SSb2Se2 (space group Pnnm); HSE06; computed E_g 0.00 eV [expt.: SSb2Se2 (alloy, Pnma): band gap = 1.25 eV (nanostructure, optical absorption)]
Ge2HfO8Sn (space group P2/m); HSE06; computed E_g 3.26 eV
Tl2Ga2Se3Te (space group R3m), +1.6% biaxial strain in the (0001) plane; r2SCAN+D3(BJ); lattice strain Δd/d_0 of the (0001) planes -1.220 %
MgCd3In2Bi2 (space group Fmmm); PBEsol; atomic volume 25.0 Å³/atom
HgMg2S8Zn5 (space group P3m1); HSE06 (remark: without LO-TO splitting); highest phonon wavenumber at q = 0 (without LO–TO splitting) 415 cm^-1
HfO3Ra (space group Pm-3m); LDA (remark: without LO-TO splitting); highest phonon wavenumber at q = 0 (without LO–TO splitting) 504 cm^-1
Ag2Ga2STe3 (space group C2), P = 1.5 GPa; HSE06; computed minimum direct band gap 1.470 eV
BaLaO6RuSr (space group R3); r²SCAN (remark: not the ground state); E_f -2.63 eV/atom